Q: What does r2SCAN give for SnCuV₂ (space group I4/mcm)?
A: The computed VBM–CBM gap is 0.00 eV.

Q: What does PET-MAD, harmonic, on a structure that the potential relaxed and DFT didn't give for ZnGeF₄ (space group Pnma)?
A: The frequency of the softest zone-centre optic mode with a machine-learning interatomic potential (negative when imaginary) is 26 cm-1, the highest Γ-point phonon frequency without LO-TO splitting (machine-learning potential) is 553 cm-1, the minimum phonon frequency over cell-doubling q-points with a machine-learned interatomic potential (negative values denote imaginary frequencies) is 20 cm-1 and the maximum phonon frequency (machine-learning potential) is 563 cm-1.

Task: estimate the r2SCAN result for Ba₂Cl₃F₁₃ (space group R3̄).
Answer: heat of formation -1.81 eV/atom

Task: estimate the r²SCAN+U result for ReMo₃O₁₂ (space group P1).
Answer: α_V/3 (r2SCAN+U, full QHA, 300 K) 19.4 10⁻⁶/K and degree of cancellation of the positive thermal expansivity contribution by negative-γ phonon modes at T = 300 K (Hubbard-corrected r2SCAN) 3 %

Task: estimate the r2SCAN result for W₄KO₁₂ (space group Im3̄m).
Answer: net magnetic moment μ 0.00 μB/atom

Q: What does r²SCAN+U give for MnRuO4 (space group I41md)?
A: The rigidity modulus is 114 GPa and the tensile modulus is 294 GPa.

Task: estimate the PBEsol result for Co₂CrVSi₂ (1 0 1) (space group P2₁/m).
Answer: surface energy σ 2.89 J/m^2

Q: What does r²SCANh give for GaTi2SbO8 (space group P2/m)?
A: The net magnetic moment μ is 0.00 μB/atom.

Task: estimate the r²SCAN+rVV10 result for AlV₂As₃ (space group P2₁).
Answer: calculated density 5.30 g/cm^3, E_hull (compound itself excluded from the hull) 61 meV per atom, cohesive energy per atom 4.39 eV/atom and D(E_F) 0.16 per eV per atom

Q: What does r2SCAN give for AuAsO₃ (space group Pnna)?
A: The bulk modulus B_0 is 17 GPa.

Q: What does HSE06 give for NbCu₃BaO₅ (space group P222₁)?
A: The atomic volume is 14.8 Å³/atom.

Task: estimate the r2SCAN result for IrTiO₄ (space group Pc).
Answer: calculated density 7.93 g/cm^3, E_hull (compound itself excluded from the hull) 67 meV per atom and cohesive energy per atom 5.93 eV/atom

Q: What does r²SCAN+U give for TiNi₃O₅ (space group Cm)?
A: The net magnetic moment μ is 0.00 μB/atom.

Task: estimate the r²SCAN+rVV10 result for CdHg₃O₄ (011̄2) (space group R3̄m).
Answer: surface energy σ 0.60 J/m^2

Q: What does r2SCAN give for tetragonal Bi₂Pd?
A: The atomic volume is 25.2 Å³/atom.
In the lab, it shows a volume of 24.46 Å³/atom (diffraction).

Task: estimate the r2SCAN result for Cu4ZnO3 (space group P63/mmc).
Answer: heat of formation -0.58 eV/atom